Simulation summary

MPB, on r2SCAN+rVV10 with the gap of HSE06 predicts that Zn3HgTe4 in Pmn2_1 has a min. wavelength for anomalous dispersion (negative β2) in a waveguide of 915 nm.

ensemble Monte Carlo (on r2SCAN's valleys corrected by HSE06) predicts that orthorhombic MgSiN2 in Pna21 has a percentage fall in electron velocity from its maximum on doubling the field of 36 %, a peak drift velocity vp of electrons of 2.19 10⁷ cm/s, a field strength at which the electron drift velocity rises to 90% of its maximum of 290 kV/cm, a Monte Carlo electron mobility along the field of 480 cm²/Vs, an electric field at peak electron drift velocity of 460 kV/cm and a mean electron energy ⟨E⟩ (F = 100 kV/cm) of 0.069 eV.

derived from AMSET without the carriers' screening of phonons (r2SCAN's bands fitted to HSE06's, with spin-orbit coupling), and from the phonons' Boltzmann equation (r2SCAN) predicts that SnLuSbO6 in P312 has a maximum n-type thermoelectric figure of merit at 900 K (κL scaled from 300 K) of 0.0398.

r2SCAN meta-GGA gives a (150) slab of CuZr2Si4 in Cmcm a workfunction of 4.54 eV.

DFT (PBEsol) predicts that Ag2SiS3 in P2_1/c has a modulus of elasticity in shear of 15 GPa and an elastic modulus of 42 GPa.

Boltzmann equation in r2SCAN gives Cu2Al2Te3Se in C2 a relative coherence contribution to the lattice thermal conductivity at 300 K (BTE, r2SCAN) of 0.92 %, a r2SCAN Boltzmann-transport lattice thermal conductivity anisotropy (highest/lowest direction) at 300 K of 1.15, a smallest eigenvalue of the κL tensor at 300 K (r2SCAN-BTE) of 7.08 W/m-K, an average phonon linewidth-to-frequency ratio at 300 K from the Boltzmann transport equation with r2SCAN of 1.44 % and an average lattice thermal conductivity at 300 K (r2SCAN) of 7.67 W/m-K.

phonons alone in r2SCAN, at 300 K gives MgNi5As2 in Immm an electronic mean free path ℓ at T = 300 K from r²SCAN, with any spin–orbit coupling correction included of 5.8 nm and a r2SCAN electron-phonon resistivity at 300 K, SOC-corrected where applicable of 39.26 μΩ·cm.

HSE06 hybrid DFT gives ilmenite SnCdO3 a computed Eg (direct) of 2.91 eV, a theoretical density of 7.14 g/cm3 and an energy above the lowest-energy combination of other phases of 5 meV per atom. Experiment gives it a band gap of 3.07 eV (ilmenite). Experiment gives SnCdO3 (perovskite type, Pnma) a density of 7.615 g/cm³ (X-ray cell volume).

r2SCAN+rVV10 gives BiAs2S4 in P1 a r2SCAN-BTE κl ∥ a at 300 K of 0.60 W/m-K, a κL along b at 300 K (r2SCAN, phonon BTE) of 0.67 W/m-K, a κph ∥ c (300 K, BTE, r2SCAN) of 0.57 W/m-K, a thermal-conductivity-weighted median phonon mean free path at 300 K from r2SCAN BTE calculations of 16.7 nm, a direction-averaged phonon thermal conductivity of the isotopically pure crystal at 300 K from the Boltzmann transport equation with r2SCAN of 0.60 W/m-K and a four-phonon contribution to the total scattering rate of heat-carrying phonons at 300 K (BTE, r2SCAN) of 11.4 %.

HSEsol predicts that AlIn3P4 in P-43m has a computed Eg (direct) of 2.08 eV, a computed Eg^SOC of 2.04 eV, a theoretical density of 4.34 g/cm3 and an energy above the lowest-energy combination of other phases of 9 meV per atom. As measured, AlIn3P4 (alloy, P63mc) has a band gap of 2.05 eV (nanostructure, 300 K, cathodoluminescence).

Boltzmann equation in r2SCAN predicts that HfMgN2 in I4_1/amd has an average phonon linewidth-to-frequency ratio at 300 K from the Boltzmann transport equation with r2SCAN of 1.63 %.

r2SCAN meta-GGA predicts that a (20-21) slab of Cd2SrP2 in P-3m1 has a γ_surf of 0.67 J/m^2.

r2SCAN+rVV10 predicts that In2ZnTe4 in I-4 has a r2SCAN-BTE κl ∥ a at 300 K of 3.60 W/m-K, a κL along b at 300 K (r2SCAN, phonon BTE) of 3.60 W/m-K, a κph ∥ c (300 K, BTE, r2SCAN) of 3.38 W/m-K, a thermal-conductivity-weighted median phonon mean free path at 300 K from r2SCAN BTE calculations of 67.0 nm, a direction-averaged phonon thermal conductivity of the isotopically pure crystal at 300 K from the Boltzmann transport equation with r2SCAN of 3.58 W/m-K and a four-phonon contribution to the total scattering rate of heat-carrying phonons at 300 K (BTE, r2SCAN) of 9.9 %. In experiments on it, the thermal conductivity is 2.1 W/(m K) (300 K).

r2SCAN meta-GGA predicts that SnGaMn in I4/mmm has a modulus of elasticity in shear of 38 GPa and an elastic modulus of 96 GPa.

HSE06 hybrid DFT predicts that NbAlO4 in P2/c has a formation enthalpy of -2.91 eV atom⁻¹.

r2SCAN meta-GGA predicts that Y3As2Te in C2/m has a line resistivity at 8 nm linewidth and 300 K (square cross-section, r2SCAN) of 50.1 μΩ·cm.